Simulation summary

| Compound | Symmetry | Case | Theory | Remark | Result | measured |
|---|---|---|---|---|---|---|
| V2Se | P4/nmm | keeping the V2Te lattice | HSE03+SOC | - | computed band gap 0.00 eV | - |
| Ti2Cu3 | C2/m | - | HSE | - | formation energy -0.01 eV/atom | Ti2Cu3 (P4/nmm): formation enthalpy -46.8 kJ/mol (calorimetry) |
| ordered BaS0.25Se0.75 | Cmmm | - | GGA-PBEsol | - | lowest ω_opt(Γ) (< 0 if imaginary) 54.47 1/cm; ⟨ε_∞⟩ 5.376; static refractive index n(0) averaged over directions 2.319 | - |
| ordered CdSe0.6Te0.4 | R3m | +1.5% strain along [0001], no Poisson relaxation | bond-order (force field) | - | total energy per atom referenced to zero strain 1.626 meV per atom; longitudinal stress in uniaxial tension (+) or compression (−) 1.100 GPa | - |
| Ba2TlTaO6 | Fm-3m | - | r²SCAN | - | highest Gamma-point phonon wavenumber of the calculated cell 806.7 1/cm | - |
| Pt5InGa | P4/mmm | - | PET-MAD-S 1.6 (machine-learned potential) | - | lowest ω_opt(Γ) (< 0 if imaginary) 67.75 1/cm | - |
| Mn2InSbO6 | R3 | keeping the Mg2InSbO6 lattice | HSE | - | net spin moment 1.00 μ_B/atom | - |
| Ba2Pt2Zn | Immm | - | PET-OMat-S (machine-learned potential) | - | Voigt–Reuss–Hill shear modulus 20.26 GPa; Young's modulus (Voigt–Reuss–Hill average) 53.66 GPa; ν (Hill average) 0.324; polycrystalline longitudinal sound velocity 2.934 km s⁻¹; isotropic aggregate V_S 1.497 km s⁻¹; Debye temperature from elastic constants 166.8 K | - |
| Ga4NPAs2 | I-4 | - | PET-OMAD-S+D3(BJ) (machine-learned potential) | - | V/N 18.1 Å³ per atom | - |
| Al3NPAs | P3m1 | - | r²SCAN | - | cell length a 3.663 Å; c-axis length 18.18 Å; crystal density 3.158 g/cc; mean NN distance 2.153 Å; d_min(N–first shell) 1.887 Å; d_max from N to its first coordination shell 1.888 Å | - |
| Fr2Li2Hg2TeSe3 | C2 | - | r2SCAN+D3(BJ) | doubtful: it includes the strain energy of another functional's geometry | formation energy -1.00 eV/atom | - |
| niobium disulfide | C2/m | - | SCAN | - | D(E) averaged from about 0.4 eV below to about 0.4 eV above E_F 0.511 states/eV per atom | - |
| BaSrSi | F-43m | - | PET-MAD-S 1.6+D3(BJ) (machine-learned potential) | without LO-TO splitting | highest Γ-point phonon frequency 190 1/cm | - |
| Ca3BSbO3 | P63/mmc | - | HSE | - | computed direct gap E_g,dir 3.223 eV | - |
| YOs2GeAs | I4mm | - | GGA-PBEsol | without LO-TO splitting | highest Γ-point phonon frequency 289 1/cm | - |
| Cu2O | Pn-3m | -3% uniaxial strain along [110] | r²SCAN | - | crystal density 6.226 g/cc; mean NN distance 1.837 Å; d_min(Cu–first shell) 1.836 Å; d_max from Cu to its first coordination shell 1.840 Å; mean lateral strain ε_lat 1.389 % | unstrained Cu2O (cuprite, Pn-3m): density 6.1 g/cm³ (specific gravity) |
| Ca2CuGa | Fm-3m | - | HSE | - | D(E) averaged from about 0.2 eV below to about 0.2 eV above E_F 0.541 states/eV per atom; ⟨v_F⟩ 7.323 10⁵ m/s; Voigt–Reuss–Hill shear modulus 22.27 GPa; Young's modulus (Voigt–Reuss–Hill average) 55.90 GPa; elastic modulus C11 53.28 GPa; elastic modulus C12 30.35 GPa | - |
| ordered AlAs0.8Sb0.2 | Imm2 | - | PET-OMAD-S (machine-learned potential) | - | Debye temperature from elastic constants 343.1 K | - |
| AgCaSbO4 | I-4 | - | HISS | doubtful: it relaxed to a cell whose proportions differ from the given one's by over 8% | m_e* 0.51 m₀ | - |
| RuAuF6 | R-3 | - | MACE-MPA-0 (machine-learned potential) | not the ground state | elastic modulus C11 16.85 GPa; elastic modulus C12 15.62 GPa; elastic modulus C13 15.46 GPa; elastic modulus C33 29.51 GPa; elastic modulus C44 -6.37 GPa | - |
| AlIn3NPAs2 | Amm2 | - | HSE | - | computed band gap 0.00 eV | - |
| Cd4LaY | F-43m | - | mBEEF | - | formation energy -0.38 eV/atom | - |
| CuPdAs | F-43m | - | PET-OMat-S (machine-learned potential) | - | Voigt–Reuss–Hill shear modulus 17.42 GPa; Young's modulus (Voigt–Reuss–Hill average) 49.50 GPa; elastic modulus C11 118.0 GPa; elastic modulus C12 97.28 GPa; elastic modulus C44 24.69 GPa; ν (Hill average) 0.421 | - |
| TaMo4W | Amm2 | - | r²SCAN | - | D(E) averaged from about 0.4 eV below to about 0.4 eV above E_F 0.477 states/eV per atom; highest Gamma-point phonon wavenumber of the calculated cell 254.2 1/cm; formation energy referenced to the Cmmm phases of Ta5W and Mo5W -88.74 meV per atom | - |
| Ca2AuP | Fm-3m | - | GGA-PBEsol | - | lowest ω_opt(Γ) (< 0 if imaginary) 80.84 1/cm; average lattice thermal conductivity at 300 K 1.643 W/(m K); average lattice thermal conductivity of the isotopically pure crystal at 300 K 1.651 W/(m K) | - |
| rock-salt HfN | Fm-3m | +3.6% shear strain between [110] and [001] | r²SCAN | - | D(E) averaged from about 0.2 eV below to about 0.2 eV above E_F 0.291 states/eV per atom; ⟨v_F⟩ 11.10 10⁵ m/s; Drude plasma energy ħω_p averaged over directions 9.240 eV; directionally averaged resistivity–mean free path product 6.743 10⁻¹⁶ Ω m²; total energy per atom referenced to zero strain 5.483 meV per atom; σ_shear 4.266 GPa | HfN (Fm-3m): plasma energy 7.3 eV (film, 295 K, Drude-Lorentz fit to published optical spectra) |
| Cs2AgRhCl6 | Fm-3m | - | PET-MAD-S 1.6 (machine-learned potential) | - | polycrystalline longitudinal sound velocity 3.603 km s⁻¹; isotropic aggregate V_S 1.935 km s⁻¹; Debye temperature from elastic constants 215.7 K | - |
| MgNbZn2 | Fm-3m | - | BEEF-vdW | - | computed band gap 0.00 eV | - |
| Ge4RuP4 | P1 | - | DFT-LDA | doubtful: it includes the strain energy of another functional's geometry | formation energy -0.26 eV/atom | - |
| ordered In0.75Al0.25P | R3m | [11-20], [0001] shear strain component = +1.5% | r²SCAN | - | total energy per atom referenced to zero strain 0.561 meV per atom; σ_shear 0.491 GPa | - |
| SrBi2TiO6 | R3 | at 4 GPa | r2SCAN+D3(BJ) | without LO-TO splitting | highest Γ-point phonon frequency 660 1/cm | - |
| Ga4Al3N5AsP | Cm | - | DFT-LDA | - | computed band gap 0.00 eV | - |